Computed values

We ran r2SCAN+D4 on Cl5 H9 Si4 in P1, triclinic and found that its crystal density is 1.49 g cm⁻³ and its signed distance to the hull of all other phases (positive above) is 92 meV atom⁻¹.
When Br1 Ge1 I1 Y2 in P3m1, trigonal is calculated with GGA-PBE, the calculated lowest direct bandgap is 0.56 eV.
We ran GGA-PBE on As2 La1 Li3 in C2/m, monoclinic (spin polarisation off) and found that its average volume per atom is 19.5 Å³ per atom.
We ran r2SCAN+rVV10 on C5 F3 K1 in P-3, trigonal and found that its average volume per atom is 10.4 Å³ per atom.
When AgAlSi2P4 in I-42m is calculated with HSEsol, the formation energy per atom is -0.26 eV/atom.
When Hg3 S2 in P3_221, trigonal is calculated with a fit to the RPA's screening (on r2SCAN's bands), the inverse range of the dielectric screening is 1.25 Å⁻¹.
We ran HSE on Ag1 Te2 Tm1 in P2/m, monoclinic (remark: 4f levels left out) and found that its calculated lowest direct bandgap is 1.71 eV.
We ran r2SCAN+rVV10 on Cs2KLuCl6 in Fm-3m and found that its crystal density is 3.49 g cm⁻³ and its crystal binding energy relative to isolated atoms is 4.02 eV/atom.
When Mn2TiGa in Fm-3m is calculated with r²SCAN, the formation energy per atom is -0.27 eV/atom.
When H6 Na2 Si1 in P-3m1, trigonal is calculated with r²SCAN, the formation energy per atom is -0.14 eV/atom.
We ran r²SCAN on N3 P1 Si1 in C2/m, monoclinic and found that its magnetization M is 0.00 Bohr magnetons per atom.
When pabstite (BaSnSi3O9) is calculated with r²SCAN, the calculated lowest direct bandgap is 4.87 eV.
We ran r²SCAN on As2 Rb2 Si1 in Ibam, orthorhombic and found that its crystal density is 3.57 g cm⁻³, its signed distance to the hull of all other phases (positive above) is -96 meV atom⁻¹ and its crystal binding energy relative to isolated atoms is 2.96 eV/atom.
We ran DD-r2SCANH on B3 F1 O4 in Ama2, orthorhombic and found that its calculated bandgap is 12.86 eV.
We ran r²SCAN on Nb1 Sn13 in P4/m, tetragonal and found that its average volume per atom is 27.6 Å³ per atom.
We ran r²SCAN on MgCu2Si2 in I4/mmm and found that its magnetization M is 0.00 Bohr magnetons per atom.
When Ba1 In1 Li1 Sb2 in I-4m2, tetragonal is calculated with r²SCAN, the ε_elec from r2SCAN is 14.54.
When Cs1 Se3 Tb1 Zn1 (Cmcm) is measured, the volume is 29.93 Å³/atom (153 K, diffraction). We ran r2SCAN+rVV10 on Cs1 Se3 Tb1 Zn1 in Cmcm, orthorhombic and found that its average volume per atom is 29.7 Å³ per atom.
We ran r²SCAN on Ca2Er6P7 in Fm-3m and found that its formation energy per atom is -1.52 eV/atom.
We ran r²SCAN on Cs2 H5 Rh1 in P4/mmm, tetragonal and found that its magnetization M is 0.00 Bohr magnetons per atom.
We ran r²SCAN on CsCrI3 (cesium chromium triiodide) in C2/c, monoclinic and found that its conduction band edge spin splitting is 0.00 eV.
When Co1 Fe1 Mn1 Rh1 in F-43m, cubic is calculated with r²SCAN, the average volume per atom is 12.8 Å³ per atom.
We ran r2SCAN+U+rVV10 on MnRe2O8 in C2/m and found that its magnetization M is 0.00 Bohr magnetons per atom.
Experiment gives CoNbTe2 (Cmce) a volume of 22.05 Å³/atom (diffraction). We ran r²SCAN on CoNbTe2 in Pmna and found that its average volume per atom is 23.8 Å³ per atom.
We ran GGA-PBE on Fe2 Rb1 Te3 in Cmcm, orthorhombic and found that its calculated lowest direct bandgap is 0.60 eV.
We ran HSE06 with spin-orbit coupling on S4 Ta1 Tl3 in I-43m, cubic and found that its minimum direct gap minus fundamental gap from HSE06 with spin-orbit coupling is 0.25 eV and its HSE06 band gap reduction due to spin-orbit coupling is 0.55 eV.
We ran GGA-PBE on K6 Te5 in R3m, rhombohedral and found that its crystal density is 2.94 g cm⁻³, its signed distance to the hull of all other phases (positive above) is 36 meV atom⁻¹ and its crystal binding energy relative to isolated atoms is 2.44 eV/atom.
Measurements on CuAlS2 (I-42d) find a volume of 18.57 Å³/atom (diffraction). We ran r²SCAN on CuAlS2 in Pna21 and found that its average volume per atom is 18.4 Å³ per atom.
When zinc-blende CoO in F-43m (start: HSE06) is calculated with spin-polarised G0W0@HSE06, the energy of the lowest unoccupied d state relative to the CBM (G0W0 on HSE06) is 1.71 eV.
When Li2 O5 Ti1 V2 in C2/m, monoclinic is calculated with r²SCAN, the average volume per atom is 8.8 Å³ per atom.
In experiments on Li2Te (Fm-3m), the formation enthalpy is -355.64 kJ/mol (298.15 K). When Li2Te (lithium telluride) in Pnma, orthorhombic is calculated with r²SCAN, the formation energy per atom is -1.15 eV/atom.
We ran HSE on Ba2 O6 Sc1 U1 in Fm-3m, cubic and found that its calculated lowest direct bandgap is 3.94 eV.